| Formula | Symmetry | System | measured | Functional | Remark | Result |
|---|---|---|---|---|---|---|
| CoNi4Pd3 | P4/mmm, tetragonal | - | - | SevenNet-l3i5 (machine-learned potential) | - | elastic stiffness c44 93.70 GPa; polycrystalline Poisson's ratio ν (Hill average) 0.363; longitudinal sound speed in the polycrystalline material 5.160 km s⁻¹; transverse acoustic velocity vT in polycrystalline form 2.389 km s⁻¹; Debye temperature from elastic wave velocities 343.6 K |
| Sc8Si | I4/mmm, tetragonal | - | - | MACE-MPA-0 (machine-learned potential) | without LO-TO splitting | top zone-centre optical mode 246 cm-1 |
| GeS2 (germanium disulphide) | P42/nmc, tetragonal | - | GeS2 (I-42d): volume = 22.88 Å³/atom (diffraction) | r2SCAN+D3(BJ) | - | atomic volume 22 A^3/atom |
| C6H6N2O2Te | P-1, triclinic | +2% equibiaxial strain in (001) | - | rVV10 | - | electron band mass 1.94 mₑ |
| Ba3Cu4La | P4/mmm, tetragonal | lattice fixed to that of Ba3LaAu4 | - | r²SCAN | - | D(E) averaged from about 0.2 eV below to about 0.2 eV above EF 0.934 states/eV per atom |
| HfSe | P63/mmc | - | - | DFT-LDA | doubtful | average Fermi velocity 4.478 10⁵ m/s |
| Cu3NiTi2 | Cmmm, orthorhombic | - | - | BEEF-vdW | - | computed band gap Eg 0.0 eV |
| H2OSe | Pca21, orthorhombic | P = 1.5 GPa | - | DFT-LDA | - | computed band gap Eg 1.9 eV |
| O6SiSnZn2 | R3, rhombohedral | - | - | rigid-ion Morse (force field) | - | lowest zone-center optical phonon frequency (negative if imaginary) 134.8 cm-1 |
| PdTe2 (palladium ditelluride) | P-3m1, trigonal | - | - | GGA-PBEsol | - | D(E) averaged from about 0.2 eV below to about 0.2 eV above EF 0.511 states/eV per atom; average Fermi velocity 6.376 10⁵ m/s |
| As2EuPt | Cmcm, orthorhombic | - | - | r²SCAN | - | magnetic moment per atom 1.7 μB/atom |
| Al2AuLaPt | P4/nmm, tetragonal | lattice fixed to that of LaPtAuGa2 | - | GGA-PBEsol | - | D(E) averaged from about 0.2 eV below to about 0.2 eV above EF 0.623 states/eV per atom |
| Co2InZr | Fm-3m, cubic | - | - | GGA-PBEsol | - | bulk modulus 168 GPa |
| LiBi | P63/mmc | - | - | DFT-LDA | - | atomic volume 22 A^3/atom |
| GaHfN4Zr2 | P2/m, monoclinic | - | - | r²SCAN | - | enthalpy of formation -1.4 eV atom⁻¹ |
| Sn (elemental tin) | Cmcm, orthorhombic | - | Sn (I41/amd): volume = 27.06 Å³/atom (298 K, diffraction) | r²SCAN | doubtful: it relaxed to a cell whose proportions differ from the given one's by over 8% | atomic volume 28 A^3/atom |
| HfMoSe8Sn2 | C2/m, monoclinic | biaxially strained by -2.25% in the (010) plane, cell otherwise fixed | - | PBEsol+DMFT | - | computed band gap Eg 0.0 eV |
| U3O8 | Cmmm | +2.25% biaxial strain in the (010) plane | - | GGA-PBEsol | doubtful | D(E) averaged from about 0.4 eV below to about 0.4 eV above EF 0.941 states/eV per atom; spin polarization around the Fermi energy 71.44 % |
| AuTi4Zn3 | P4/mmm, tetragonal | - | - | HSE | - | computed band gap Eg 0.0 eV |
| Bi2O10Te3 | C2/c, monoclinic | - | - | GGA-PBEsol | - | enthalpy of formation -1.1 eV atom⁻¹ |
| AlCo2Ta | Fm-3m, cubic | - | ordered moment = 0.75 μB (for Co) | HSE | - | D(E) averaged from about 0.2 eV below to about 0.2 eV above EF 0.134 states/eV per atom; spin polarization around the Fermi energy 96.94 %; largest on-site spin moment 1.321 μ_B |
| Al3Co4 | I4/mmm, tetragonal | - | - | PET-OMat-S (machine-learned potential) | - | lowest zone-center optical phonon frequency (negative if imaginary) 124.8 cm-1 |
| CrS2 (chromium disulfide) | Pa-3, cubic | - | - | SevenNet-l3i5 (machine-learned potential) | doubtful: it includes the strain energy of another functional's geometry | enthalpy of formation -0.5 eV atom⁻¹ |
| Mg2MnS8Sc3 | R-3m, rhombohedral | - | - | GGA-PBEsol | - | D(E) averaged from about 0.4 eV below to about 0.4 eV above EF 0.158 states/eV per atom; spin polarization around the Fermi energy 80.12 %; largest on-site spin moment 3.609 μ_B |